We ran HSE06 on Al3As4In3P2 (P3m1) (+1.5% (0001) biaxial strain) and found that its mean atomic volume is 25 Å^3/atom. We ran r2SCAN on Ag3Ca4Ge (R-3m) (-1.6% [11-20] uniaxial strain) and found that its mean atomic volume is 24 Å^3/atom. When C4H8N2O3 (P2_1) (P = 3 GPa) is calculated with rVV10, the mean atomic volume is 7 Å^3/atom. In the lab, C4H8N2O3 (P21) at ambient pressure shows a volume of 8.03 Å³/atom (90 K, diffraction). We ran r2SCAN on Cu3Hf2Pt3 (Pmmm) and found that its mean atomic volume is 15 Å^3/atom. When Mo6Ta (Fmmm) is calculated with PBEsol, the mean atomic volume is 16 Å^3/atom. When carbon diselenide (CSe2) (Pa-3) (P = 1 GPa) is calculated with rVV10, the mean atomic volume is 27 Å^3/atom. We ran PBEsol on Al4CuRu3 (Cmmm) and found that its mean atomic volume is 13 Å^3/atom. We ran HSE06 on Sr4SeTe3 (Cmmm) (-1.2% uniaxial strain along [100]) and found that its mean atomic volume is 36 Å^3/atom. We ran r2SCAN on CHf2Se (P6_3/mmc) (+2.4% (0001) biaxial strain) and found that its mean atomic volume is 16 Å^3/atom. When C12H4I4O2S4 (P-1) (P = 1.5 GPa) is calculated with rVV10, the mean atomic volume is 16 Å^3/atom. Measurements on C12H4I4O2S4 (P-1) at ambient pressure find a volume of 17.76 Å³/atom (300 K, diffraction). When GeS4Sb2 (I-4m2) is calculated with PET-OMAD-S (machine-learned potential), the mean atomic volume is 22 Å^3/atom. We ran SOGGA on lanthanum cobaltite (LaCoO3) (Imma) and found that its mean atomic volume is 11 Å^3/atom. When LaCoO3 (Pm-3m) is measured, the volume is 11.15 Å³/atom (diffraction). When Sr3PtAl2InSi2 (Amm2) is calculated with PET-OMAD-S (machine-learned potential), the mean atomic volume is 22 Å^3/atom. When 2H-NbS2 (P63/mmc) (+2% uniaxial strain along [11-20]) is calculated with optB88-vdW, the mean atomic volume is 20 Å^3/atom. When CuAu-ordered In0.5Ga0.5P (P-4m2) is calculated with r2SCAN, the mean atomic volume is 23 Å^3/atom. We ran rVV10 on C6H7NO3 (P2_1/m) (P = 3 GPa) and found that its mean atomic volume is 8 Å^3/atom. Experimentally, C6H7NO3 (P21/m) at ambient pressure has a volume of 9.54 Å³/atom (200 K, diffraction).